Crystal; Space group; System; Functional; Remark; Result; experiment
Hf₄CoAg; P4/mmm, #123; -; r2SCAN+rVV10; -; "DOS within ~0.4 eV of EF 0.619 states/eV per atom; spin polarization around the Fermi energy -2.86 %; highest spin moment of any atom 1.378 μB"; -
Y2Sb; Pnma; (110) surface, 7.6 Å film; r2SCAN; -; work function φ 3.23 eV; -
Sn4GeSi3; P1; neutral Sn vacancy (next to 2 Si and 2 Sn), 32-atom cell, from the pure elements; HSE06; doubtful: it includes the strain energy of another functional's geometry; defect formation enthalpy ΔHf 1.85 eV; -
Ca4Mg3; R-3; neutral Ca interstitial, 28-atom cell; r2SCAN; -; DOS within ~0.4 eV of EF 0.813 states/eV per atom; -
Ta₃Mo₂Rh; P4/mmm, #123; Fe-on-Mo substitution, 1 in every 8 substituted; MACE-MPA-0 (machine-learned potential); -; substitutional energy 0.38 eV; -
(11-20) ordered Sc₀.₅In₀.₅N surface; P3m1, #156; t_film = 5.3 Å; r2SCAN; -; VBM depth below vacuum 4.54 eV; -
CaLaPd₂As₂; P-3m1, #164; neutral missing Pd atom, 24-atom simulation cell, with respect to the elemental phases; r2SCAN+SOC; -; defect formation enthalpy ΔHf 1.06 eV; -
Sb₆S₂Te₇; P-1, #2; neutral missing Sb atom (next to 2 S and 4 Te), 30-atom simulation cell, with respect to the elemental phases; LDA; doubtful; defect formation enthalpy ΔHf 1.16 eV; -
LaNiP; P6₃/mmc, #194; Pd-on-Ni substitution, 1 in every 12 substituted; MACE-MPA-0 (machine-learned potential); -; substitutional energy -0.33 eV; -
(100) U₂Pd₂In surface; P4/mbm, #127; t_film = 11.2 Å; PBEsol; -; work function φ 3.36 eV; -
InAl3PAs3; P3m1; S substituting for P (next to 3 Al and 1 In), 1 in 6; r2SCAN; -; computed gap between the highest occupied and lowest unoccupied levels 0.000 eV; -
MgPb₃Te₃Se; P1, #1; -; MACE-MPA-0 (machine-learned potential); -; average volume per atom 31.8 Å^3/atom; -
rhombohedral bismuth; -; Pb substitutional, 1 in every 32 substituted; MN15-L; doubtful; DOS within ~0.4 eV of EF 0.252 states/eV per atom; -
FrLuSe₂; -; thin (11-20)-oriented layer, around 8 Å in thickness, indices relative to the ordered structure's axes, outermost Fr exchanged for Cs; HSE06; -; computed band gap 2.93 eV; -
NiGa₅; I4/mcm, #140; Mn-on-Ni substitution, 1 in every 4 substituted; r2SCAN; doubtful; substitutional energy 1.20 eV; -
La2Ir2Pt2P3; I-4m2; (100) surface, 6.1 Å film; r2SCAN+SOC; -; work function φ 3.98 eV; -
(001) NaSO₄ surface; P-1, #2; t_film = 5.8 Å; SOGGA; doubtful: it includes the strain energy of another functional's geometry; E_surf 0.21 J m⁻²; -
(110) LaAuIn surface; Pnma, #62; t_film = 8.1 Å; PBEsol; -; DOS within ~0.2 eV of EF 0.630 states/eV per atom; -
corundum-type In2O3; R-3c; (11-20) surface, 5.5 Å film; r2SCAN+rVV10; -; E_surf 1.66 J m⁻²; -
In4Ga3AlP8; Pm; neutral Ga-on-P antisite (site 6 of 8), 32-atom cell; r2SCAN; -; "average displacement of first-nearest-neighbor atoms away from the defect site 0.086 Å; maximum host-atom displacement 0.140 Å"; -
(110) Ca₃Pd₂Au surface; P4/mmm, #123; t_film = 9.9 Å; PET-MAD-S 1.6 (machine-learned potential); -; E_surf 0.76 J m⁻²; -
Hf₂IrAl₈; P4/mmm, #123; -; PBEsol+D3(BJ)-ATM; -; average volume per atom 16.3 Å^3/atom; -
AsTe2; P-3m1; (10-11) surface, 15.0 Å film; PBEsol; doubtful; DOS within ~0.2 eV of EF 0.492 states/eV per atom; -
Tl₂Cr₂PbO₈; R-3m, #166; neutral missing O atom (site 1 of 2), 26-atom simulation cell, with respect to the elemental phases; r2SCAN+rVV10; -; defect formation enthalpy ΔHf 4.03 eV; -
ZrNbAlC; P-6m2, #187; neutral missing C atom, 32-atom supercell; r2SCAN+rVV10; -; DOS within ~0.4 eV of EF 0.459 states/eV per atom; -
CaZnTeO5; C2/c; (110) surface, 10.1 Å film; HISS+SOC; doubtful: it includes the strain energy of another functional's geometry; E_surf 0.80 J m⁻²; -
Ba₂SnBi₂; P4/mbm, #127; -; r2SCAN; -; "lattice parameter a 8.567 Å; c-axis lattice parameter 5.221 Å; crystallographic density Dx 7.031 g cm⁻³; mean nearest-neighbour distance 3.313 Å; min. internuclear distance 3.072 Å"; -
MgCdZn8O10; Cmmm; -; HSE06; -; MgZn₄O₅–CdZn₄O₅ mixing energy (I4/mmm endmembers as reference) 10.70 meV atom⁻¹; -
NaHgPO₄; Cmcm, #63; As-on-O substitution (site 2 of 2), 1 in every 16 substituted; HSE06; doubtful: it includes the strain energy of another functional's geometry; substitutional energy 5.05 eV; -
LiBeSb; P4/nmm, #129; -; PET-OMAD-S (machine-learned potential); -; average volume per atom 17.4 Å^3/atom; LiBeSb (P63mc): volume 16.78 Å³/atom (diffraction)
(110) FeSi-type PdAl surface; -; t_film = 10.3 Å; PBEsol; doubtful; DOS within ~0.2 eV of EF 0.431 states/eV per atom; -
(110) Y₂CoAg surface; P4/mmm, #123; t_film = 4.7 Å; PBEsol; -; "DOS within ~0.2 eV of EF 1.211 states/eV per atom; spin polarization around the Fermi energy -17.90 %; highest spin moment of any atom 0.515 μB"; -